Simulation summary

[HSE06 hybrid DFT] triclinic Ba₂(C₃O₃N₃)(OCN) (space group No. 2): theoretical direct gap Eg^dir = 6.10 eV, volumetric mass density = 3.53 g/cc, formation energy ΔEcp relative to the most competing phases = 32 meV per atom
[HSE06 hybrid DFT] tetragonal K₂SnTe₅ (space group No. 140): theoretical direct gap Eg^dir = 1.05 eV
[HSE06 hybrid DFT] triclinic Sc₇TaMo₁₂O₄₈ (space group No. 1): theoretical direct gap Eg^dir = 0.44 eV
[HSE06 hybrid DFT] In4S5 (space group C2/m): theoretical direct gap Eg^dir = 2.20 eV
[HSE06 hybrid DFT] Hg4SiSe6 (space group Cc): theoretical direct gap Eg^dir = 0.73 eV
[HSE06 hybrid DFT] triclinic Li₈Nb₂O₉ (space group No. 2): theoretical direct gap Eg^dir = 5.04 eV, theoretical energy gap including spin-orbit interaction = 5.02 eV, volumetric mass density = 3.58 g/cc, formation energy ΔEcp relative to the most competing phases = -12 meV per atom
[HSE06 hybrid DFT] Nb3Sb2Te5 (space group I-43m): theoretical direct gap Eg^dir = 1.50 eV, theoretical energy gap including spin-orbit interaction = 1.17 eV
[HSE06 hybrid DFT] rhombohedral SbAsTeSe₂ (space group No. 160): theoretical direct gap Eg^dir = 0.53 eV
[HSE06 hybrid DFT] orthorhombic BaIn₂Te₄ (space group No. 66): theoretical direct gap Eg^dir = 1.84 eV, theoretical energy gap including spin-orbit interaction = 1.40 eV
[HSE06+D3] monoclinic BiInO₄ (space group No. 14): theoretical direct gap Eg^dir = 1.36 eV, theoretical energy gap including spin-orbit interaction = 1.39 eV, volumetric mass density = 8.27 g/cc, formation energy ΔEcp relative to the most competing phases = 37 meV per atom
[HSE06 hybrid DFT] monoclinic GaAl₂As₃ (space group No. 9): theoretical direct gap Eg^dir = 2.32 eV, theoretical energy gap including spin-orbit interaction = 1.98 eV, volumetric mass density = 4.20 g/cc, formation energy ΔEcp relative to the most competing phases = 3 meV per atom
[HSE06+D3] trigonal BiGeSe₃ (space group No. 162): theoretical direct gap Eg^dir = 0.71 eV, theoretical energy gap including spin-orbit interaction = 0.22 eV, volumetric mass density = 6.54 g/cc, formation energy ΔEcp relative to the most competing phases = -6 meV per atom
[HSE06 hybrid DFT] scheelite-type RbTcO4 (space group I41/a): theoretical direct gap Eg^dir = 5.16 eV, theoretical energy gap including spin-orbit interaction = 5.15 eV, volumetric mass density = 3.50 g/cc, formation energy ΔEcp relative to the most competing phases = -163 meV per atom
[HSE06 hybrid DFT] fluorite hafnium dioxide: theoretical direct gap Eg^dir = 5.41 eV, theoretical energy gap including spin-orbit interaction = 5.42 eV [experiment: HfO2 (monoclinic, P21/c): smallest direct gap = 5.61 eV (powder, 300 K, diffuse reflectance); HfO2 (phase not stated): band gap = 5.5 eV (bulk)]
[HSE06 hybrid DFT] kesterite CuZn₂InS₄: theoretical direct gap Eg^dir = 2.02 eV
[HSE06 hybrid DFT] orthorhombic Ba₂MgAsP (space group No. 36): theoretical direct gap Eg^dir = 1.79 eV, theoretical energy gap including spin-orbit interaction = 1.58 eV
[HSE06 hybrid DFT] TaVO4 (space group I41md): theoretical direct gap Eg^dir = 2.81 eV
[HSE06 hybrid DFT] trigonal MoSeS (molybdenum sulfoselenide) (space group No. 164): theoretical direct gap Eg^dir = 1.99 eV
[r2SCANh] SrMg2Bi2 (space group P-3m1): theoretical direct gap Eg^dir = 1.45 eV, theoretical energy gap including spin-orbit interaction = 0.84 eV, volumetric mass density = 5.76 g/cc, formation energy ΔEcp relative to the most competing phases = -112 meV per atom
[HSE06 hybrid DFT] monoclinic Y₂FeCrO₆ (space group No. 14): theoretical direct gap Eg^dir = 3.08 eV, theoretical energy gap including spin-orbit interaction = 3.05 eV
[r2SCAN+rVV10] pyrite-type CdS2 (space group Pa-3): theoretical direct gap Eg^dir = 1.86 eV
[HSE06 hybrid DFT] ZnGaAsS (space group R3m): theoretical direct gap Eg^dir = 1.92 eV, theoretical energy gap including spin-orbit interaction = 1.81 eV
[r2SCANh] orthorhombic K₂PtAs₂ (space group No. 63): theoretical direct gap Eg^dir = 1.07 eV, theoretical energy gap including spin-orbit interaction = 1.06 eV, volumetric mass density = 4.99 g/cc, formation energy ΔEcp relative to the most competing phases = -13 meV per atom
[HSE06 hybrid DFT] monoclinic Cu₂In₂SeS₃ (space group No. 5): theoretical direct gap Eg^dir = 1.12 eV, theoretical energy gap including spin-orbit interaction = 1.11 eV [experiment: CuInS1.5Se0.5 (alloy, I-42d): band gap = 1.3 eV (film, spray pyrolysis); CuInSe0.5S1.5 (alloy, I-42d): band gap = 1.33 eV (film, 295 K, optical transmission)]
[HSE06 hybrid DFT] Co2Mn3O8 (space group Pmn21): theoretical direct gap Eg^dir = 2.29 eV
[HSE06 hybrid DFT] BeCdSi2As4 (space group I-4): theoretical direct gap Eg^dir = 1.84 eV, theoretical energy gap including spin-orbit interaction = 1.69 eV
[HSE06 hybrid DFT] zinc-blende gallium monoarsenide (space group No. 216): theoretical direct gap Eg^dir = 1.34 eV, theoretical energy gap including spin-orbit interaction = 1.22 eV [experiment: band gap = 1.4 eV (zincblende), band gap = 1.37 eV (surface-barrier photoresponse)]
[HSE06 hybrid DFT] monoclinic Gd₂MoO₆: theoretical direct gap Eg^dir = 3.46 eV, theoretical energy gap including spin-orbit interaction = 3.45 eV [experiment: band gap = 3.28 eV (powder, absorption edge from reflection spectrum)]
[HSE06 hybrid DFT] Lu3AlO6 (space group Cmc21): theoretical direct gap Eg^dir = 5.89 eV
[HSE06 hybrid DFT] tetragonal Ga₂TeS₂ (space group No. 109): theoretical direct gap Eg^dir = 3.17 eV, theoretical energy gap including spin-orbit interaction = 2.96 eV, volumetric mass density = 4.17 g/cc, formation energy ΔEcp relative to the most competing phases = -22 meV per atom
[HSE06 hybrid DFT] Ga2AlSb3 (space group I-4m2): theoretical direct gap Eg^dir = 1.18 eV, theoretical energy gap including spin-orbit interaction = 0.95 eV
[HSE06 hybrid DFT] triclinic Cs₄ZrTe₄ (space group No. 2): theoretical direct gap Eg^dir = 2.93 eV